First-principles data

compound & symmetry & case & method & remark & result & experimental value \\
\hline
Na2AgCl3 & Immm & - & GGA-PBEsol & - & computed minimum direct band gap 2.820 eV & - \\
CsRbTl$_2$Hg$_2$S$_4$ & P2 & +0.5% biaxial strain in the (001) plane & PET-OMat-S (machine-learned potential) & - & atomic volume 39.1 Å³/atom & - \\
Mg2Si & Fm-3m & -2% biaxial strain in the (111) plane & PBEsol+D3(BJ) & - & energy difference ΔE with respect to the unstrained lattice 7.989 meV/atom; mean in-plane stress σ$_∥$ (positive = tensile) -3.198 GPa & - \\
CdMnSe$_2$ & Pmm2 & - & MACE-MPA-0 (machine-learned potential) & not the ground state & atomic volume 28.2 Å³/atom & - \\
SnPb$_2$O$_4$ & P1 & - & r2SCAN+rVV10 & - & formation energy per atom -1.38 eV/atom & - \\
AuInPd$_2$ & P4/mmm & - & GGA-PBEsol & - & lowest optical-branch frequency at the BZ center (negative for an imaginary mode) 108.8 cm^-1 & - \\
CaSiAs2 & I-42d & - & GGA-PBEsol & - & reciprocal of the direction-averaged inverse hole effective mass 0.246 mₑ & - \\
Mg$_2$GeSe$_4$ & I-42m & - & DFT-LDA & - & total (electronic + ionic) dielectric constant 8.4 & - \\
CaCoMnGe$_2$ & I-4m2 & - & DFT-LDA & doubtful: it includes the strain energy of another functional's geometry & formation energy per atom -0.44 eV/atom & - \\
Sr2Cr3As2O2 & I-4m2 & -3% biaxial strain in the (001) plane & GGA-PBEsol & - & density of states within about 0.2 eV of the Fermi energy 0.559 states/eV per atom; spin polarization around the Fermi energy 46.13 %; highest spin moment of any atom 2.619 Bohr magnetons; energy difference ΔE with respect to the unstrained lattice 13.61 meV/atom; mean in-plane stress σ$_∥$ (positive = tensile) -4.767 GPa & unstrained Sr2Cr3As2O2 (I4/mmm): ordered moment 2.19 μB (for Cr, 4 K, neutron powder diffraction) \\
LaCaSi$_4$ & I-4m2 & - & GGA-PBEsol & - & density of states within about 0.2 eV of the Fermi energy 0.375 states/eV per atom; isotropically averaged Drude plasma energy 4.153 eV; basal-plane Drude plasma energy ħω_p 4.670 eV; Drude ħω_p (c-axis component) 2.852 eV; orientationally averaged ρλ figure of merit 18.24 10⁻¹⁶ Ω m²; in-plane ρ$_0$ × λ (⊥ c) 15.79 10⁻¹⁶ Ω m² & - \\
vanadium hemicarbide (V$_2$C) & P-31m & - & PET-OMAD-S (machine-learned potential) & - & Hill shear modulus 113.6 GPa; Young's modulus (Voigt–Reuss–Hill average) 293.0 GPa; second-order elastic constant C$_{11}$ 369.1 GPa; second-order elastic constant C$_{12}$ 164.6 GPa; second-order elastic constant C$_{13}$ 157.7 GPa; second-order elastic constant C$_{33}$ 389.8 GPa & - \\
NaAuPbTe$_2$ & P2/c & - & r²SCAN & - & reciprocal of the direction-averaged inverse hole effective mass 0.456 mₑ & - \\
MgScIrNi & F-43m & - & r2SCAN+rVV10 & - & atomic volume 15.1 Å³/atom & - \\
Mg2CuInS4 & I-42m & - & DD-r2SCANH & - & computed energy gap 2.86 eV & - \\
Ga$_4$NAs$_2$Sb & I-4 & - & HSE & - & computed energy gap 0.40 eV & - \\
BiTe$_2$ & C2/m & - & HSE & - & atomic volume 36.2 Å³/atom & - \\
Co$_2$HfSi$_2$ & I4/mmm & +1.5% biaxial strain in the (100) plane, other dimensions held & r²SCAN & - & computed energy gap 0.00 eV & - \\
GeSc$_2$Te$_4$ & R3m & - & vdW-DF3-opt1 & - & density of states within about 0.2 eV of the Fermi energy 0.220 states/eV per atom & - \\
PdFeOTe & P4/nmm & -1.5% uniaxial strain along [110] & GGA-PBEsol & - & atomic volume 15.4 Å³/atom & - \\
CsRhTe$_2$ & R-3m & - & HSE & - & mass per unit volume 6.651 g/cm³; mean NN distance 2.959 Å; a 4.138 Å; unit-cell parameter c 24.80 Å; mean distance d$_{avg}$ of the 6 nearest atoms from the Cs site 3.741 Å & - \\
TaTi$_3$C$_2$N$_2$ & P3m1 & on the lattice of TaMo3C2N2 & rev-vdW-DF2 & - & computed energy gap 0.00 eV & - \\
MgZr$_3$ & I4/mmm & +0.75% biaxial strain in the (001) plane & EAM (force field) & - & energy difference ΔE with respect to the unstrained lattice 0.569 meV/atom; mean in-plane stress σ$_∥$ (positive = tensile) 0.520 GPa & - \\
Ba$_3$Ca$_2$SnS$_6$ & C2 & - & r2SCAN+rVV10+SOC & - & atomic volume 28.2 Å³/atom & - \\